First-principles data

orthorhombic RuAl₂ intermetallic (Fddd, No. 70) was studied in PET-OMAD-S (machine-learned potential), where its volume equals 13.7 Å³/atom.
Within PET-OMAD-S+D3(BJ) (machine-learned potential), diamond (C) (+2% biaxial strain in the (001) plane, other dimensions held) is found to have an energy relative to the unstrained cell of 15.00 meV/atom and a mean in-plane stress, positive in tension of 21.04 GPa.
tetragonal InAlP₂ (indium aluminum phosphide) (P4̄m2, No. 115) (-3.6% uniaxial strain along [100]) was studied in DFT (PBEsol), where its energy relative to the unstrained cell equals 10.14 meV/atom and its uniaxial stress, positive in tension equals -3.981 GPa.
cubic HfPtSi (hafnium platinum silicide) (F4̄3m, No. 216) (-1.5% biaxial strain in the (111) plane) was studied in RPBE, where its energy relative to the unstrained cell equals 7.777 meV/atom and its mean in-plane stress, positive in tension equals -4.331 GPa.
rhombohedral CdPtF₆ (cadmium platinum fluoride) (R3̄, No. 148) was studied in PET-OMAD-S (machine-learned potential) (remark: without LO-TO splitting), where its highest zone-center phonon frequency equals 594 cm-1.
Within DFT (PBEsol), rhombohedral InBPSb (R3m, No. 160) (-1.5% biaxial strain in the (0001) plane) is found to have a strain normal to the (0001) plane of 0.608 %.
cubic ZnTe (zinc telluride) (F4̄3m, No. 216) (-3.6% biaxial strain in the (001) plane) was studied in PET-MAD-S 1.6+D3(BJ) (machine-learned potential), where its energy relative to the unstrained cell equals 15.34 meV/atom and its mean in-plane stress, positive in tension equals -2.562 GPa.
TiHfCN (P4/mmm) was studied in DFT (LDA), where its density of states within about 0.2 eV of the Fermi level equals 0.279 states/eV per atom and its mean Fermi velocity equals 6.951 10⁵ m/s.
Within DFT (PBEsol), Al (Fm-3m) (+1% uniaxial strain along [110], other dimensions held) is found to have a mean distance to the nearest neighbour of 2.839 Å, a shortest distance from Al to its first shell of neighbours of 2.839 Å and a longest distance from Al to its first shell of neighbours of 2.867 Å.
Within DFT (PBEsol), face-centered cubic Au is found to have an elastic constant C44 of 34.88 GPa, a Drude plasma energy (mean over directions) of 8.926 eV, a resistivity times mean free path, ρλ (mean over directions) of 8.366 10⁻¹⁶ Ω m², a Poisson's ratio (Hill average) of 0.435, a longitudinal speed of sound in a polycrystal of 3.278 km/s and a transverse speed of sound in a polycrystal of 1.109 km/s. Experimentally, it has a C44 of 42.6 GPa (single crystal, 300 K), a plasma energy of 8.6 eV (Drude model), a Poisson's ratio of 0.42 (fcc), a longitudinal speed of sound of 3240 m/s (293 K, hard-drawn) and a transverse speed of sound of 1.2 km/s (approximate).
C11b TaNi₂ was studied in DFT (PBEsol), where its density of states within about 0.2 eV of the Fermi level equals 0.435 states/eV per atom, its mean Fermi velocity equals 4.207 10⁵ m/s, its Drude plasma energy (mean over directions) equals 4.239 eV, its Drude plasma energy (in the basal plane) equals 4.397 eV, its Drude plasma energy (along c) equals 3.904 eV and its resistivity times mean free path, ρλ (mean over directions) equals 12.98 10⁻¹⁶ Ω m².
Within DFT (r2SCAN), cubic Ag₂O (at 3 GPa) is found to have a lattice constant a of 4.702 Å, a density of 7.405 g/cm³, a mean distance to the nearest neighbour of 2.036 Å, a shortest distance from Ag to its first shell of neighbours of 2.036 Å, a longest distance from Ag to its first shell of neighbours of 2.036 Å and a change in volume of -3.251 %. In experiments on Ag2O (Pn-3m) at ambient pressure, a = 4.745 Å (15 K, X-ray powder diffraction) and the density is 7143 kg/m³ (290 K).
ferroelectric LiNbO3 (R3c) (at 4 GPa) was studied in DFT (PBEsol), where its shear modulus (Hill average) equals 73.68 GPa, its Young's modulus (Hill average) equals 187.1 GPa, its elastic constant C11 equals 228.1 GPa, its elastic constant C12 equals 77.93 GPa and its elastic constant C13 equals 88.37 GPa. Experiment gives LiNbO3 (R3c) at ambient pressure a Young's modulus of 170 GPa, a C11 of 203 GPa (single crystal), a C12 of 55 GPa (single crystal, 298 K) and a C13 of 75 GPa (single crystal, constant field). Experiment gives LiNbO3 (trigonal, R3c) at ambient pressure a shear modulus of 66.86 GPa (single crystal, 298 K, Hill average of single-crystal constants, adiabatic, ultrasonic pulse).
Within DFT (PBEsol), thortveitite-type In₂Si₂O₇ is found to have a bulk modulus of 162 GPa.
Within DFT (r2SCAN), trigonal RhIrAgCu intermetallic (P3m1, No. 156) is found to have an elastic constant C13 of 120.3 GPa, an elastic constant C33 of 301.0 GPa, an elastic constant C44 of 45.74 GPa, a Drude plasma energy (mean over directions) of 5.859 eV, a Drude plasma energy (in the basal plane) of 6.105 eV and a Drude plasma energy (along c) of 5.332 eV.
Within HSE06@PBE, cubic KTaO₃ (potassium tantalum oxide) (Pm3̄m, No. 221) (-2% biaxial strain in the (001) plane) is found to have a calculated smallest direct gap of 4.590 eV. Measurements on unstrained KTaO3 (Pm-3m) find a smallest direct gap of 4.35 eV (single crystal, spectroscopic ellipsometry).